r2SCAN predicts that Cs5InPb8 [No. 166] has a formation energy per atom of -0.35 eV atom⁻¹. r2SCAN gives Al2LiPd [No. 225] a formation energy per atom of -0.65 eV atom⁻¹. r2SCAN gives Sc6AsSe5 [C2/m] a formation energy per atom of -1.80 eV atom⁻¹. r2SCAN+rVV10 gives Na2Pu2S6U [No. 12] a formation energy per atom of -1.85 eV atom⁻¹. r2SCAN+U predicts that Sr3Cr2O8 [P1] has a formation energy per atom of -2.67 eV atom⁻¹. r2SCAN gives SrRhP [P213] a formation energy per atom of -1.16 eV atom⁻¹. r2SCAN predicts that Au2MgZn [No. 119] has a formation energy per atom of -0.41 eV atom⁻¹. r2SCAN+rVV10 predicts that Cs2LiRuI6 [P-3m1] has a formation energy per atom of -1.05 eV atom⁻¹. r2SCAN predicts that Ti2CuAl3 [R-3m] has a formation energy per atom of -0.44 eV atom⁻¹. r2SCAN predicts that Ca2Pt4ZnAl3 [P-4m2] has a formation energy per atom of -1.03 eV atom⁻¹. r2SCAN predicts that O4PuZn [No. 30] has a formation energy per atom of -2.28 eV atom⁻¹. r2SCAN gives Ba2O6RhTa [No. 225] a formation energy per atom of -2.73 eV atom⁻¹. In experiments on AuSn (P63/mmc), the formation enthalpy is -30.5 kJ/mol (at 273 K, by metal solution calorimetry). r2SCAN predicts that AuSn [No. 63] has a formation energy per atom of -0.08 eV atom⁻¹. r2SCAN predicts that Ga4IrRh3 [No. 123] has a formation energy per atom of -0.66 eV atom⁻¹. r2SCAN predicts that Ta5Ga2Ge [I4/mcm] has a formation energy per atom of -0.38 eV atom⁻¹. r2SCAN+rVV10 gives BaSb4Sr [No. 6] a formation energy per atom of -0.86 eV atom⁻¹. r2SCAN predicts that Ca2GeIn [No. 11] has a formation energy per atom of -0.65 eV atom⁻¹. r2SCAN gives Er2Ni2Sn [No. 127] a formation energy per atom of -0.62 eV atom⁻¹. r2SCAN gives AgAuBa6Pd2 [No. 146] a formation energy per atom of -0.43 eV atom⁻¹. r2SCAN+U gives Cu2FeGaO4 [No. 164] a formation energy per atom of -1.42 eV atom⁻¹. r2SCAN gives AtHO4Zn [No. 9] a formation energy per atom of -0.82 eV atom⁻¹. r2SCAN predicts that CuO4Pr2 [No. 64] has a formation energy per atom of -2.75 eV atom⁻¹. r2SCAN predicts that Al4Ni2ScY [No. 38] has a formation energy per atom of -0.67 eV atom⁻¹. r2SCAN+rVV10 gives As3Ba3Zr [No. 64] a formation energy per atom of -1.30 eV atom⁻¹. r2SCAN gives BrMoSe [No. 216] a formation energy per atom of -0.75 eV atom⁻¹. r2SCAN predicts that Au3Ga2La2 [No. 63] has a formation energy per atom of -0.79 eV atom⁻¹. r2SCAN+U gives FeNaO8Tc2 [No. 12] a formation energy per atom of -1.68 eV atom⁻¹. r2SCAN predicts that Hf5Ru6Zn [No. 71] has a formation energy per atom of -0.73 eV atom⁻¹. r2SCAN+rVV10 predicts that Ag3Sb4ScSr2 [No. 115] has a formation energy per atom of -0.61 eV atom⁻¹. Measurements on O3TiZn (R-3) find a formation enthalpy of -309.1 kcal/mol (298 K). r2SCAN predicts that O3TiZn [No. 167] has a formation energy per atom of -2.60 eV atom⁻¹. r2SCAN+rVV10 predicts that Rb2Se4W [No. 62] has a formation energy per atom of -0.98 eV atom⁻¹. r2SCAN+U+rVV10 gives Cl6NiPd [No. 163] a formation energy per atom of -0.73 eV atom⁻¹.